Calculated properties

| crystal | space group | theory | volume [Å³ per atom] | measured |
|---|---|---|---|---|
| chalcopyrite zinc germanium phosphide | - | DFT-PBE | 20.5 | volume 20.05 Å³/atom (diffraction) |
| anti-NiAs-type niobium nitride | - | DFT-r2SCAN | 10.7 | volume 10.55 Å³/atom (diffraction) |
| rhombohedral K₂Sn₂O₃ | - | DFT-PBE | 22.5 | volume 21.28 Å³/atom (diffraction) |
| HfZrAs4 | Pmn21 | DFT (LDA) | 18.0 | - |
| Pd4Se | P-421c | DFT-r2SCAN | 15.9 | - |
| trigonal titanium dioxide | P3₁21 | Buckingham (force field) | 21.4 | TiO2 (P42/mnm): volume 10.41 Å³/atom (diffraction) |
| monoclinic Ca₄SnPbO₈ | P2/m | DFT-PBE | 13.8 | - |
| rhombohedral Li₂BiSbO₆ | R3 | DFT-PBE | 12.5 | - |
| delta-Al₃Ni₂ | - | PET-OMat-S (machine-learned potential) | 13.8 | - |
| Zn2In2S5 | P63mc | PET-OMAD-S+D3(BJ) (machine-learned potential) | 20.9 | Zn2In2S5 (R3m): volume 22.00 Å³/atom (diffraction) |
| monoclinic PbNiI₄ | C2/m | rev-vdW-DF2 | 35.2 | - |
| triclinic CdHg₅Te₆ | P1 | DFT-PBEsol | 30.0 | - |
| tetragonal CsSnICl₂ | P4/mmm | PET-OMAD-S (machine-learned potential) | 37.4 | - |
| CuAgIn2Se4 | I-4 | r2SCAN+rVV10 | 25.8 | - |
| hexagonal dihafnium sulfide | P6₃/mmc | PET-OMAD-S (machine-learned potential) | 18.9 | - |
| orthorhombic WMo | Imma | DFT-r2SCAN | 15.8 | - |
| tetragonal NaSnBi₂ | P4/mmm | DFT-r2SCAN | 28.9 | - |
| orthorhombic BaSr₃S₆ | Imm2 | PBEsol+D3(BJ) | 24.2 | - |
| rhombohedral PdCuSi₄ | R-3m | PET-OMat-S (machine-learned potential) | 15.6 | - |
| monoclinic TiSiN₂O | Cm | DFT-PBEsol | 13.0 | - |
| orthorhombic WTa | Ama2 | DFT-PBEsol | 17.0 | - |
| orthorhombic CrNiTe₂ | Imm2 | SevenNet-l3i5 (machine-learned potential) | 20.2 | - |
| cubic Ga₄AsN₃ | P-43m | DFT-PBE | 14.3 | - |
| orthorhombic Ca₂SnGe | Amm2 | PET-OMAD-S (machine-learned potential) | 26.7 | - |